DFT-HSE06 predicts that the (110) surface of ScRuNiZn in F-43m (4.3 Å film) has a calculated E_gap of 0.00 eV.

DFT-PBEsol gives Cs₄Sb₂O₅ in Cm, monoclinic a calculated E_gap of 2.80 eV.

HSE12 gives the (0001) surface of Mg2Ga in P63/mmc (14.4 Å film) a calculated E_gap of 0.00 eV.

DFT-HSE06 predicts that the FeSc₆Se₂ (101̄0) surface in P6̄2m, hexagonal (12.7-Å-thick slab) has a calculated E_gap of 0.00 eV.

DFT-HSE06 predicts that AcOBr in P4/nmm has a calculated E_gap of 5.49 eV.

DFT-r2SCAN gives Fe₅C₂ in C2/c, monoclinic a calculated E_gap of 0.00 eV.

BLYP+U gives TaCuSrS₄ in P2₁/m, monoclinic a calculated E_gap of 2.24 eV.

r2SCAN+D3(BJ) gives CuMoTi in P4/nmm, tetragonal a calculated E_gap of 0.00 eV.

PBEsol+SOC predicts that BaCaFeN2 in C2/m (remark: not the ground state) has a calculated E_gap of 0.00 eV.

DFT-PBEsol predicts that Zn₅PdPt₄ in P4/mmm, tetragonal has a calculated E_gap of 0.00 eV.

HSE12s gives the BiSc₃Te₂ (001) surface in Immm, orthorhombic (12.4-Å-thick slab) a calculated E_gap of 0.00 eV.

DFT-HSE06 gives TiSrBaS₄ in I4mm, tetragonal a calculated E_gap of 0.60 eV.

DFT-PBEsol predicts that Al₂AgPtTi₂ in P6̄m2, hexagonal has a calculated E_gap of 0.00 eV.

EV93 predicts that the PtCo₃Fe (010) surface in P2₁/m, monoclinic (7.2-Å-thick slab) has a calculated E_gap of 0.00 eV.

DFT-HSE06 predicts that a (001) film of MoIrAl (about 11 Å thick ({10-10} on the underlying hexagonal axes), with Cu for the outermost Al) has a calculated E_gap of 0.00 eV.

HSE12 predicts that a film, in (101̄0) orientation, of AlK₂F₆ (thickness: approx. 10 Å, indexing: ordered cell, substitution: Cs for outermost K) has a calculated E_gap of 0.00 eV.

DFT-HSE06 predicts that NiAgSe3 in C2/m has a calculated E_gap of 0.00 eV.

DFT-HSE06 gives the Ga₂Fe₃ (101̄1) surface in R3̄m, rhombohedral (10.1-Å-thick slab) a calculated E_gap of 0.00 eV.

WC gives GaCrTaC in P3̄m1, trigonal a calculated E_gap of 0.00 eV.

DFT-HSE06 predicts that the PtYbGe (001) surface in Pnma, orthorhombic (11.2-Å-thick slab) has a calculated E_gap of 0.00 eV. As measured, bulk PtYbGe (Pnma) has a band gap of 0 eV (a metal, no gap).

LMBJ predicts that GaIn₃Se₃S in P1, triclinic has a calculated E_gap of 1.56 eV.

DFT-r2SCAN gives the Cd₃STe₂ (100) surface in Imm2, orthorhombic (11.1-Å-thick slab) a calculated E_gap of 1.79 eV.

BEEF-vdW predicts that Sn₂GaY₆ in P6̄2m, hexagonal has a calculated E_gap of 0.00 eV.

vdW-DF3-opt1 predicts that PbAu₃La₄ in Pmm2, orthorhombic has a calculated E_gap of 0.00 eV.